First-principles data

When SrAuZn in Imma is calculated with HSE06 (remark: doubtful: it includes the strain energy of another functional's geometry), the enthalpy of formation is -0.40 eV per atom.
We ran HSE06 on CoNiW2P4 in P-3m1 and found that its frequency of the lowest Γ-point optical mode (negative values denote imaginary frequencies) is 98.74 cm-1.
We ran LDA on CdHgSeTe in P3m1 (remark: doubtful: it includes the strain energy of another functional's geometry) and found that its enthalpy of formation is -0.28 eV per atom.
We ran r2SCAN on BaSiF6 in Fm-3m and found that its volume per atom is 19.6 Å³ per atom. Experimentally, BaSiF6 (R-3m) has a volume of 13.08 Å³/atom (diffraction).
When cubic perovskite SrFeO3 in Pm-3m is calculated with HSE06, the volume per atom is 11.3 Å³ per atom.
When YAgSe2 in P2/m is calculated with HSE06 (remark: doubtful: it includes the strain energy of another functional's geometry), the enthalpy of formation is -1.44 eV per atom.
We ran rVV10 on HgB2C8P8 in P-3m1 and found that its electron effective mass m* is 1.20 m_0.
When Hf2Rh in P-3m1 is calculated with PBEsol, the ρ is 14.23 g/cm3, the mean nearest-neighbor separation is 2.785 angstrom, the cell parameter a is 4.669 angstrom, the unit cell dimension c is 5.683 angstrom and the mean bond length between the Rh site and its 14 nearest neighbours is 3.036 angstrom.
We ran r2SCAN on MgYAuGa in F-43m and found that its frequency of the lowest Γ-point optical mode (negative values denote imaginary frequencies) is 83.20 cm-1.
When Sr2HfS4 in Pbam is calculated with r2SCAN, the frequency of the lowest Γ-point optical mode (negative values denote imaginary frequencies) is 19.33 cm-1, the mean electronic dielectric constant ε∞ is 5.388 and the zero-frequency electronic refractive index (directional average) is 2.321.
When HgZn4S5 in I-4m2 is calculated with SCAN+rVV10, the computed minimum direct band gap is 1.649 eV.
We ran PET-OMAD-S (machine-learned potential) on CsRbSn2O3 in R-3m and found that its volume per atom is 24.3 Å³ per atom.
We ran BEEF-vdW on Ti2PtPdIn2 in P-6m2 and found that its mean density of states in a window of roughly ±0.2 eV centred on EF is 0.811 states/eV per atom.
When Bi2S2Se in Immm is calculated with PBEsol (remark: without LO-TO splitting), the highest Γ-point phonon frequency is 213 cm-1.
When Zr5Pt3 in P-4m2 is calculated with EAM (force field), the volume per atom is 20.6 Å³ per atom.
When MgCu2SnTe4 in I-42m is calculated with r2SCAN, the volume per atom is 30.0 Å³ per atom.
We ran GAM on La2Ni2O3N in Fmmm and found that its net spin moment is 0.13 μ_B/atom.
We ran HSE06 on KZn2InSe4 in I222 and found that its computed minimum direct band gap is 2.347 eV and its directionally averaged hole effective mass (harmonic mean) is 0.789 m_0.
We ran PET-OMat-S (machine-learned potential) on HfCuGe in P63/mmc and found that its enthalpy of formation is -0.44 eV per atom.
When GaAl3As3P in Pmm2 is calculated with r2SCAN, the enthalpy of formation is -0.61 eV per atom.
When SrBiS2Cl in C2/m is calculated with HSE06, the computed minimum direct band gap is 2.761 eV, the directionally averaged hole effective mass (harmonic mean) is 2.713 m_0, the arithmetic mean of the Voigt and Reuss shear moduli is 8.65 GPa, the Hill-averaged Young's modulus is 23.13 GPa, the Poisson's ratio νH in the Hill approximation is 0.338 and the vL (polycrystal) is 2.819 km s⁻¹.
We ran DD-PBE0 on NaSrAs in F-43m and found that its computed minimum direct band gap is 2.239 eV.
When NaLi2Se9 in Imm2 is calculated with PBEsol, the volume per atom is 22.5 Å³ per atom.
We ran PBEsol on NaIrTe2 in P63/mmc (+1.5% isotropic strain within the (0001) plane) and found that its volume per atom is 26.1 Å³ per atom.
We ran HISS on Zr4RuCu in Cmmm (-0.5% biaxial strain in the (100) plane) and found that its computed band gap is 0.00 eV.
When KNaIn2I3Br in Pm is calculated with SCAN (remark: doubtful: it includes the strain energy of another functional's geometry), the alloy formation enthalpy from the P2/m parent compounds KNaIn2I4 and KNaIn2Br4 is 6.360 meV per atom.
We ran r2SCAN on Al5As4Sb in I-4 (-0.8% uniaxial strain along [001]) and found that its volume per atom is 24.0 Å³ per atom.
When AgMgCuSe2 in P2/c is calculated with PBEsol, the frequency of the lowest Γ-point optical mode (negative values denote imaginary frequencies) is -27.97 cm-1.
We ran HSE06 on Ba3SrAu2O4I2 in Cm and found that its computed minimum direct band gap is 3.434 eV.
When Pb5Se4Te in C2/m (+0.75% uniaxial strain along [001]) is calculated with LDA, the energy difference ΔE with respect to the unstrained lattice is 0.257 meV per atom and the uniaxial normal stress (compression negative) is 0.389 GPa.
When TiAu5 in Cmmm (at 15 gigapascals) is calculated with PBEsol, the net spin moment is 0.10 μ_B/atom.
When SrHfPt in P4/nmm is calculated with SevenNet-l3i5 (machine-learned potential), the frequency of the lowest Γ-point optical mode (negative values denote imaginary frequencies) is 36.66 cm-1.